Calculated properties

Crystal & Space group & Case & Method & Remark & Result & measured \\
\hline
BaIPb & R3̄m & - & vdW-DF-cx & - & G_VRH 7.67 GPa; VRH Young's modulus 20.14 GPa; C11 34.81 GPa; C12 19.69 GPa; C13 12.91 GPa; C33 16.97 GPa & - \\
stannite Cu2CdSiTe4 & I-42m & - & r2SCAN & doubtful & average electron effective mass 0.09 m_e & - \\
AlCu & Pm3̄m & at the lattice parameters of NiAl & EAM (force field) & - & bulk modulus B0 73 GPa & - \\
NaAlTe2 & I-42d & - & optPBE-vdW & - & C13 20.95 GPa; C33 19.71 GPa; C44 13.02 GPa; polycrystalline Poisson's ratio ν (Hill average) 0.352; polycrystalline P-wave velocity 2.989 km s⁻¹; transverse sound velocity vt of the polycrystalline aggregate 1.428 km s⁻¹ & - \\
Al₄Ca₂Ga₃Li & P4̄m2 & - & HSE06 & - & mean atomic volume 20 Å^3/atom & - \\
NbTe₃ & P2₁/m & - & r2SCAN+D3(BJ) & - & ρ_calc 7.263 g/cc; nearest-neighbor distance averaged over all atoms 2.847 Å; lattice parameter a 5.906 Å; b lattice parameter 3.703 Å; c-axis length 10.08 Å; conventional unit cell angle β 99.17 ° & - \\
In₂Se₂SnTe₂ & I4̄m2 & - & WC & doubtful: it includes the strain energy of another functional's geometry & formation enthalpy -0.2 eV atom⁻¹ & - \\
PtS₈Ti₃ & R3̄m & biaxial ε∥ = +4.5%, (0001) plane & GW (G₀W₀@HSE06) & - & calculated direct gap Eg,dir 1.370 eV & - \\
Ni6Cu2Sn4BiSb & P1 & - & HSE06 & - & electronic density of states near the Fermi level (within about 0.4 eV) 0.316 states/eV per atom & - \\
Se₈Sn₂TiW & C2/m & at the lattice parameters of WTiSn₂S₈ & PBEsol & - & electronic density of states near the Fermi level (within about 0.4 eV) 0.437 states/eV per atom & - \\
Al₅As₄In₂Sb₃ & R3m & - & PET-OMat-S (machine-learned potential) & - & mean atomic volume 28 Å^3/atom & - \\
Co4PdCu & P-6 & +0.8% uniaxial strain along [11-20] & PBEsol & - & net spin moment 1.2 μB/atom & - \\
FeGeOS & P4/nmm & - & HSE06 & - & largest local magnetic moment (spin contribution) 3.635 Bohr magnetons & - \\
FePSe & P2₁/c & -1.5% uniaxial strain parallel to [001] & r2SCAN & doubtful: the gap is so narrow that the bands may be inverted & hole effective mass (harmonic mean over directions) 1.085 m_e & - \\
MgCuPI & Pmm2 & - & r2SCAN & - & mean atomic volume 26 Å^3/atom & - \\
Ag2GeS3 & Cmc21 & +2.4% biaxial strain in the (100) plane & PBEsol & - & calculated direct gap Eg,dir 0.518 eV & unstrained Ag2GeS3 (Cmc21): smallest direct gap = 2.13 eV (powder, UV-vis diffuse reflectance) \\
ordered WS₀.₅Se₁.₅ & P3m1 & - & r2SCAN+D3(BJ) & - & G_VRH 41.13 GPa; VRH Young's modulus 99.26 GPa; C11 217.1 GPa; C12 46.10 GPa; C13 11.25 GPa & - \\
BLi & P6₃/mmc & - & MACE-MPA-0 (machine-learned potential) & - & mean atomic volume 11 Å^3/atom & - \\
C₄H₅N₃O₂ & P1 & - & r2SCAN+D3(BJ) & - & wavenumber of the lowest-lying optical phonon at the Brillouin zone centre (negative if imaginary) 78.20 cm⁻¹ & - \\
In₂Rh & Fm3̄m & - & PBEsol & without LO-TO splitting & ω_max(Γ) 168 cm⁻¹ & - \\
GeO₈SiSn₂ & Pmma & - & N12 & doubtful: it includes the strain energy of another functional's geometry & formation enthalpy -1.9 eV atom⁻¹ & - \\
AsCuNa₂O₄ & P1 & - & MACE-MPA-0 (machine-learned potential) & doubtful & mean atomic volume 14 Å^3/atom & - \\
CoHf₂In & P4/mmm & - & LDA & doubtful & formation enthalpy -0.3 eV atom⁻¹ & - \\
Co₄Sn & R3̄m & - & PBEsol & - & electronic density of states near the Fermi level (within about 0.2 eV) 1.297 states/eV per atom; spin polarisation near the Fermi level -70.49 %; largest local magnetic moment (spin contribution) 1.799 Bohr magnetons & - \\
CuBiW2O8 & P1 & - & LDA & - & calculated direct gap Eg,dir 1.017 eV & smallest direct gap = 1.95 eV (powder, optical absorption) \\
AsFePd & P4/nmm & - & PBEsol & - & calculated energy band gap 0.0 eV & - \\
In₅RhSc & P4/mmm & +1% uniaxial strain parallel to [100] & HSE06 & - & electronic density of states near the Fermi level (within about 0.2 eV) 0.254 states/eV per atom & - \\
CdPbSn₂Te₄ & I4/mmm & - & r2SCANh & - & mean atomic volume 32 Å^3/atom & - \\
SnSSe & I212121 & - & PET-OMAD-S (machine-learned potential) & - & mean atomic volume 29 Å^3/atom & - \\
GeSb₂Zr₆ & P6̄2m & P6̄2m ordering, 42% unlike pairs & PBEsol & - & electronic density of states near the Fermi level (within about 0.4 eV) 0.615 states/eV per atom & - \\
CoPt6Ni5 & Immm & - & EAM (force field) & - & G_VRH 58.07 GPa; VRH Young's modulus 159.9 GPa; polycrystalline Poisson's ratio ν (Hill average) 0.377; polycrystalline P-wave velocity 4.206 km s⁻¹; transverse sound velocity vt of the polycrystalline aggregate 1.867 km s⁻¹; elastic-constant Debye temperature TD 269.2 K & - \\
Rh & Im-3m & - & MEAM (force field) & - & mean atomic volume 14 Å^3/atom & Rh (Fm-3m): volume = 13.75 Å³/atom (diffraction) \\